NaCl-type indium monoselenide | r2SCAN | calculated energy band gap: 0.00 eV; vs observed: InSe (phase not stated): band gap 1.3 eV (298 K, direct, bulk)
Be3SiO5 [P2_1, No. 4] | r2SCAN | magnetization M: 0.00 Bohr magnetons per atom
titanium silicocarbide MAX phase, (10-13) surface plane | r2SCAN | surface energy γ: 2.68 J/m²
AgBi5Te2 [P-3m1, No. 164] | HSE06, intrinsic part, bands filled at 300 K | HSE06 SHC: 502 ħ/e S/cm | SHC for spin along the spin-current direction (HSE06): 226 ħ/e S/cm
ScGa3S6 [P3_1, No. 144] | r2SCAN | incompressibility: 33 GPa
TlAgBi2Se4 [R-3m, No. 166], (0001) surface plane | r²SCAN+rVV10 | E_vac − E_VBM: 4.21 eV
YC7 [C2/m, No. 12] | r2SCAN | magnetization M: 0.00 Bohr magnetons per atom
Na2Pt3Sb [P6_3/mmc, No. 194] | r2SCAN | magnetization M: 0.00 Bohr magnetons per atom
Sn2GeSi [I-42d, No. 122] | HSE06 | κL along a at 300 K (HSE06, BTE): 62.94 W/(m K) | κph,b (300 K, HSE06 BTE): 62.94 W/(m K) | κL,c (300 K, BTE, HSE06): 59.80 W/(m K) | HSE06 BTE mean free path Λ50 at 50% thermal conductivity accumulation at 300 K: 2159.4 nm | average lattice thermal conductivity without isotope scattering at 300 K from the Boltzmann transport equation using HSE06: 70.47 W/(m K) | four-phonon contribution to the total scattering rate of heat-carrying phonons at 300 K (HSE06): 20 %
CoTaO4 [I41md] | r²SCAN+U | mean atomic volume: 10.9 Å^3/atom
PdPt4S5 [P4_2/mmc, No. 131] | r2SCAN | magnetization M: 0.00 Bohr magnetons per atom
CdGeTe2 [Pnma, No. 62] | r²SCAN+rVV10 | formation energy: -0.20 eV atom⁻¹
nickel monosulfide [Fm-3m, No. 225] | r²SCAN, Reuss's bound at 300 K | r2SCAN Reuss-averaged bulk modulus at 300 K: 104.1 GPa; vs observed: NiS (NiAs type, P63/mmc): bulk modulus 156 GPa (isothermal, powder XRD)
strontium fluoride [P6_3/mmc, No. 194] | HSE06+D3 | mean atomic volume: 16.0 Å^3/atom; vs observed: SrF2 (Fm-3m): volume 15.54 Å³/atom (diffraction)
TiSi31C32 [P-43m, No. 215], (110) surface plane | r2SCAN | surface energy γ: 3.05 J/m²
Cs3GaOS2 [P2_1/c, No. 14] | DD-r²SCANH with spin-orbit coupling | DD-r²SCANH Eg(min. direct) − Eg(fundamental): 0.10 eV
Sc3B4O [R-3m, No. 166], spin-orbit: if heavy | r2SCAN | line resistivity at 8 nm linewidth and 300 K (square cross-section, r2SCAN with any spin-orbit coupling correction): 35.1 μΩ cm
4H-gallium(III) arsenide | r²SCAN+rVV10 | formation energy: -0.43 eV atom⁻¹; vs observed: GaAs (F-43m): formation enthalpy -0.368 eV/atom (298 K)
Mg6NbO8 [Cmme, No. 67] | r2SCAN | magnetization M: 0.00 Bohr magnetons per atom
Ba2CaPbHf4O12 [Pm, No. 6], temperature: 300 | Boltzmann equation in PET-MAD, on a structure that the potential relaxed and DFT didn't | average phonon linewidth-to-frequency ratio at 300 K from the Boltzmann transport equation with a machine-learned interatomic potential: 8.38 %
Zr6TiN6H2 [R3m, No. 160] | r²SCAN with the coupling to phonons | γ (r2SCAN): 6.38 mJ/(mol K²)
AcCoC2 [P41], temperature: 300 | r²SCAN+rVV10 | c-axis κ_lat at 300 K from first-principles Boltzmann transport (r²SCAN): 9.43 W/(m K)
NiGe(BO3)2 [R-3, No. 148] | r²SCAN+U (remark: the magnetic order is undecided) | largest atomic magnetic moment: 1.74 Bohr magnetons | Js: 0.27 T | energy of the lowest non-ferromagnetic order relative to the ferromagnetic state: 0.0 meV per magnetic atom
2H-tungsten telluride, temperature: 600, bands: hse06, carriers: electrons, doping: 19 | perturbation theory (r²SCAN) | high-frequency dielectric constant used as input to AMSET: 14.3
LaCu2O4 [C2/c, No. 15] | HSE06 | HSE06 BTE mean free path Λ50 at 50% thermal conductivity accumulation at 300 K: 72.0 nm | four-phonon scattering rate normalized to the total rate for heat-carrying phonons at 300 K (BTE at the HSE06 level): 2.6 % | increase in lattice thermal conductivity on isotopic purification at 300 K (HSE06): 0.5 %
PtHfTiO6 [P312] | r²SCAN+U | mass density: 8.50 g cm⁻³ | energy above the lowest-energy combination of other phases: 57 meV/atom
Al4C2SeS [I-4, No. 82], (100) surface plane | r2SCAN | surface energy γ: 1.87 J/m²
SrTeO3 [P21/c], temperature: 300 | r2SCAN | c-axis κ_lat at 300 K from first-principles Boltzmann transport (r²SCAN): 1.99 W/(m K)
bismuth indate [Pnma, No. 62] | r²SCANh (remark: without LO-TO splitting) | highest-frequency Γ mode without LO–TO splitting: 578 cm^-1
AgCuSb2Se4 [C2/c, No. 15] | HSE06 | calculated minimum direct band gap: 1.65 eV
Sc9Ti3Mo8Ge4Si12 [Pm, No. 6] | r2SCAN | mass density: 5.56 g cm⁻³ | energy above the lowest-energy combination of other phases: 47 meV/atom | crystal binding energy relative to isolated atoms: 5.38 eV atom⁻¹ | electronic DOS g(EF): 0.33 per eV per atom
CuAuAs2Te2 [P21/c] | perturbation theory (r²SCAN) | high-frequency dielectric constant used as input to AMSET: 28.9